{"compound": "cubic molybdenum", "space_group": "Im-3m", "method": "vdW-DF2", "magnetization M [μB per atom]": 0.00}
{"compound": "copper(II) aluminate spinel", "observed": "formation enthalpy = -1824 kJ/mol (powder, DSC of the reaction with CO)", "method": "PBE+D3", "enthalpy of formation [eV per atom]": -2.27}
{"compound": "1T-hafnium(IV) telluride", "space_group": "P-3m1", "method": "r²SCAN+D3", "enthalpy of formation [eV per atom]": -0.99}
{"compound": "B20 RuGe", "space_group": "P2₁3", "observed": "a = 4.846 Å (FeSi type, x-ray diffraction)", "method": "optB88-vdW", "unit cell dimension a [angstrom]": 4.902}
{"compound": "monoclinic VNaSi₂O₆", "space_group": "C2/c", "observed": "bulk modulus = 114.7 GPa (single crystal, single-crystal XRD in diamond-anvil cell to 11 GPa)", "method": "vdW-DF2", "bulk modulus [GPa]": 110}
{"compound": "beta-MgMoO4", "space_group": "C2/m", "observed": "volume = 13.23 Å³/atom (293 K, diffraction)", "method": "r²SCAN+D4", "average volume per atom [Å³/atom]": 13.3}
{"compound": "hexagonal diiron phosphide", "space_group": "P-62m", "observed": "volume = 11.42 Å³/atom (85 K, diffraction)", "method": "rVV10", "average volume per atom [Å³/atom]": 11.3}
{"compound": "Heusler SnMnCo₂", "observed": "a = 5.989 Å (L2_1 (Heusler))", "method": "BLYP", "unit cell dimension a [angstrom]": 6.083}
{"compound": "inverse spinel magnesium thioindate", "space_group": "Imma", "method": "optB88-vdW", "remark": "in the model cell's axes, which needn't be the real crystal's", "C11 [GPa]": 117, "C12 [GPa]": 33.7, "C13 [GPa]": 58.9, "C33 [GPa]": 86.3, "C44 [GPa]": 37.8, "C66 [GPa]": 13.7}
{"compound": "cubic Fe₂Ca₃Si₃O₁₂", "space_group": "Ia-3d", "observed": "a = 12.048 Å (andradite)", "method": "optB86b-vdW", "unit cell dimension a [angstrom]": 12.093}
{"compound": "cubic neodymium hexaboride", "space_group": "Pm-3m", "observed": "bulk modulus = 205 GPa (single crystal, 200 K, ultrasonic)", "method": "vdW-DF3-opt2", "bulk modulus [GPa]": 179}
{"compound": "trinickel diborate kotoite", "method": "PBE+U", "remark": "of the electrons alone, at long wavelengths", "refractive index": 1.97, "birefringence δ": 0.0560}
{"compound": "monoclinic lithium azide", "space_group": "C2/m", "observed": "formation enthalpy = 10.8 kJ/mol (298 K)", "method": "revPBE+D3", "enthalpy of formation [eV per atom]": -0.13}
{"compound": "NiWO4", "space_group": "P2/c", "method": "revPBE", "remark": "of the electrons alone, at long wavelengths", "refractive index": 2.79, "birefringence δ": 0.173}
{"compound": "delafossite copper indium oxide", "space_group": "R-3m", "observed": "a = 3.292, c = 17.388 Å (delafossite)", "method": "optB86b-vdW", "unit cell dimension a [angstrom]": 3.322, "unit-cell edge length c [angstrom]": 17.441}
{"compound": "monoclinic Co₂Na₇O₆", "space_group": "C2/c", "method": "PBEsol", "spin moment of cobalt [μB]": 2.32, "spin moment of oxygen [μB]": 0.26}